{"formula": "ThRuIrAs₂", "sg": "#129", "xc": "DFT-r2SCAN", "formation energy [eV per atom]": -0.89}
{"formula": "LaCuBiSb", "sg": "P4/nmm", "xc": "DFT-r2SCAN", "shear modulus [GPa]": 18, "Young's modulus [GPa]": 51}
{"formula": "K₂Tl₈Se₅", "sg": "#97", "xc": "r²SCAN+rVV10", "shear modulus [GPa]": 13, "Young's modulus [GPa]": 32}
{"formula": "Au3NbTe4", "sg": "P-42m", "xc": "DFT-HSE06", "computed minimum direct band gap [eV]": 0.44}
{"formula": "BaHgSn", "sg": "#187", "xc": "DFT-r2SCAN", "V/N [Å³/atom]": 34.6, "experiment": "BaHgSn (P63/mmc): volume 33.17 Å³/atom (diffraction)"}
{"formula": "Mn₅FeC₃", "sg": "#10", "xc": "DFT-r2SCAN", "net magnetization [μB per atom]": 1.71}
{"formula": "TiReO₄", "sg": "#12", "xc": "DFT-r2SCAN", "volumetric mass density [g/cm3]": 7.75, "energy above the convex hull of competing phases [meV/atom]": 44, "E_coh [eV per atom]": 6.37}
{"formula": "Pb2FeWO6", "sg": "Fm-3m", "xc": "DFT-r2SCAN", "V/N [Å³/atom]": 12.7}
{"formula": "MgNi3N", "sg": "Pm-3m", "xc": "DFT-r2SCAN", "net magnetization [μB per atom]": 0.00}
{"formula": "tetragonal AgInS₂", "xc": "an optimally tuned hybrid (PBE-based, with a spin-orbit correction)", "excess of the minimum direct energy gap over Eg as predicted by the optimally tuned hybrid [eV]": 0.00}
{"formula": "Si₄B₂O₁₁", "sg": "#5", "xc": "r²SCAN+rVV10", "formation energy [eV per atom]": -2.85}
{"formula": "KVO₂", "sg": "#122", "xc": "DFT-r2SCAN", "maximum on-site magnetic moment [μ_B]": 1.46, "saturation magnetization [T]": 0.38, "energy change from FM to the most stable non-FM ordering [meV per magnetic atom]": 16}
{"formula": "Na₂NiF₄", "sg": "#14", "xc": "r²SCAN+U", "maximum on-site magnetic moment [μ_B]": 1.73, "saturation magnetization [T]": 0.00, "energy change from FM to the most stable non-FM ordering [meV per magnetic atom]": -27}
{"formula": "BeAl₂VO₆", "sg": "#19", "xc": "r²SCAN+U", "compression modulus [GPa]": 232}
{"formula": "LiBr₃", "sg": "#12", "xc": "r²SCAN+rVV10", "formation energy [eV per atom]": -0.84}
{"formula": "SrEu(HF₂)₂F₂", "sg": "#99", "xc": "r²SCAN+U, with Eu²⁺ and U = 5 eV", "bottom of the unoccupied 4f states (r2SCAN+U) [eV]": 15.5, "energy position of the topmost occupied 4f state from r²SCAN+U [eV]": 4.7}
{"formula": "NiPt₃S₄", "sg": "#84", "xc": "DFT-r2SCAN", "shear modulus [GPa]": 52, "Young's modulus [GPa]": 140}
{"formula": "Sc₄(SO₃)(SO₄)₅", "sg": "#1", "xc": "DFT-r2SCAN", "formation energy [eV per atom]": -2.22}
{"formula": "RbSrBi", "sg": "#129", "xc": "DFT-PBE", "formation energy [eV per atom]": -0.69}
{"formula": "LiZrRhPb", "sg": "#216", "xc": "DFT-r2SCAN", "volumetric mass density [g/cm3]": 9.77, "energy above the convex hull of competing phases [meV/atom]": -16, "E_coh [eV per atom]": 4.49}
{"formula": "Mn3Al4Si2", "sg": "I4/mmm", "xc": "DFT-r2SCAN", "V/N [Å³/atom]": 12.6}
{"formula": "KInSn₂", "sg": "#122", "xc": "DFT-r2SCAN", "V/N [Å³/atom]": 32.5}
{"formula": "PbSe", "sg": "#63", "xc": "DFT-PBE", "V/N [Å³/atom]": 30.2, "experiment": "PbSe (Fm-3m): volume 28.67 Å³/atom (298 K, diffraction)"}
{"formula": "β-HfNBr", "sg": "#166", "xc": "DFT-r2SCAN", "formation energy [eV per atom]": -1.91}
{"formula": "Heusler LiPd2Ge", "sg": "Fm-3m", "xc": "DFT-PBE", "formation energy [eV per atom]": -0.60}
{"formula": "SrPd₂Ge₂", "sg": "#139", "xc": "DFT-r2SCAN", "net magnetization [μB per atom]": 0.00}
{"formula": "Li7Sn2", "sg": "P-3m1", "xc": "DFT-r2SCAN", "formation energy [eV per atom]": -0.41, "experiment": "Li7Sn2 (Cmmm): formation enthalpy -366 kJ/mol (taking Li₁₃Sn₅'s enthalpy from a CALPHAD assessment, at 298 K, from hydrogen sorption equilibria)"}
{"formula": "K₂CuSb", "sg": "#63", "xc": "DFT-PBE", "V/N [Å³/atom]": 33.4}
{"formula": "BaHgO2", "sg": "P63/mmc", "xc": "r²SCANh", "net magnetization [μB per atom]": 0.00}
{"formula": "RbSi3As3", "sg": "Pmn21", "xc": "DFT-r2SCAN", "computed band gap [eV]": 1.07}
{"formula": "HCl phase III", "xc": "diffusion Monte Carlo on cohesion (with LDA's fixed nodes)", "diffusion Monte Carlo cohesive energy [eV per atom]": 2.43}
{"formula": "Rb₃Na₂Lu₅O₁₀", "sg": "#2", "xc": "DFT-r2SCAN", "net magnetization [μB per atom]": 0.00}